Computed values

Formula  Space group  System  Functional  Result  experiment
chalcopyrite BeGeN2  -  -  HSE06  computed smallest direct gap 4.527 eV  BeGeN2 (Pmc21): band gap = 4.9 eV (powder, diffuse reflectance)
Al5PSb4  No. 82  -  LDA  computed smallest direct gap 1.491 eV  -
SnGe3Si6  No. 44  -  HSEsol  computed smallest direct gap 0.580 eV  -
Hf2GeS4Se2  Cm  -1.5% uniaxial strain along [010], other dimensions held  HSE06+D3(BJ)  computed smallest direct gap 1.097 eV; energy relative to the unstrained cell 2.351 meV/atom; uniaxial stress, positive in tension -2.327 GPa  -
SrCdH2O2F2  No. 6  -  r2SCAN  computed smallest direct gap 3.774 eV  -
SiS2  P3221  at 4.5 GPa  LDA  computed smallest direct gap 1.833 eV  -
SrInAlTeSe3  No. 39  -  r2SCAN  computed smallest direct gap 1.964 eV  -
MgCdZn3Te5  R3m  -  LDA  computed smallest direct gap 0.853 eV  -
Rb2PtTe2  No. 71  -  WC  computed smallest direct gap 1.359 eV  -
InAlN2  R3m  -1.6% biaxial strain in the (10-10) plane  evGW0@r2SCAN  computed smallest direct gap 2.015 eV  Al0.5In0.5N (alloy, wurtzite, P63mc): optical gap = 2.56 eV (film, sputtered on sapphire, degenerate n-type 10^20-10^21 cm-3, Burstein-Moss shifted)
Ga2GeTe  No. 122  4 GPa  DD-r2SCANH  computed smallest direct gap 1.417 eV  -
Ca2ScNbO6  No. 225  -  DD-r2SCANH  computed smallest direct gap 5.013 eV  -
Ga3AlPN3  No. 6  -0.8% axial strain in the [100] direction  HSE06  computed smallest direct gap 0.792 eV; energy relative to the unstrained cell 0.775 meV/atom; uniaxial stress, positive in tension -2.366 GPa  -
Ba2LaTaO6  C2/m  -1% biaxial strain in the (001) plane  GW (G₀W₀@HSE06)  computed smallest direct gap 5.662 eV  -
GaB2P3  No. 156  4 GPa  LAK  computed smallest direct gap 1.805 eV  -
Bi2Sn2O7  C2/m  at 12 GPa  GW (G₀W₀@r2SCAN)  computed smallest direct gap 2.793 eV  -
SrPdH6  No. 166  lattice parameters set to SrNiH6 values  DD-r2SCANH  computed smallest direct gap 3.675 eV  -
InGeSbI6  No. 149  -  TASK  computed smallest direct gap 1.847 eV  -
gamma-magnesium orthosilicate  -  (001)-plane biaxial strain: -1.2%  PBE0-1/3  computed smallest direct gap 8.800 eV  unstrained Mg2SiO4 (forsterite, Pnma): band gap = 8.8 eV
Pb4GeS4Se  No. 160  lattice parameters set to Pb4SnS4Se values  DD-RSH-CAM+SOC  computed smallest direct gap 0.600 eV  -
LaAuSe2  No. 12  -  r2SCAN+D3(BJ)  computed smallest direct gap 1.368 eV  -
MgZnO2  P-4m2  -4.5% biaxial strain in the (001) plane, other dimensions held  r2SCAN0  computed smallest direct gap 4.746 eV  MgZnO2 (alloy, P63mc): band gap = 4.5 eV (film)
InAl2BAs4  No. 38  lattice parameters set to InAl2BP4 values  HISS+SOC  computed smallest direct gap 0.943 eV  -
Ba2CdO3  No. 15  -  TASK  computed smallest direct gap 3.477 eV  -
Ca4SeTe3  No. 65  -  PBEsol  computed smallest direct gap 1.346 eV  -
Sc3In2N5  R-3m  -  WC  computed smallest direct gap 1.762 eV  -
Ca4N2HBr  No. 166  -  HSE06  computed smallest direct gap 3.251 eV  -
Zn4SnGeO8  F-43m  -  HSE06  computed smallest direct gap 2.879 eV  -
YCuSnSe2S  Cc  -1.2% biaxial strain in the (100) plane  HSE06  computed smallest direct gap 2.298 eV  -
LiNaMoO4  No. 82  -  r2SCAN50  computed smallest direct gap 9.524 eV  -
AgNa2YCl6  No. 146  lattice parameters set to KNa2YCl6 values  HSE06  computed smallest direct gap 5.275 eV  -
Ba2ReH7  No. 8  (001)-plane biaxial strain: +0.8%  HSE06  computed smallest direct gap 2.657 eV  -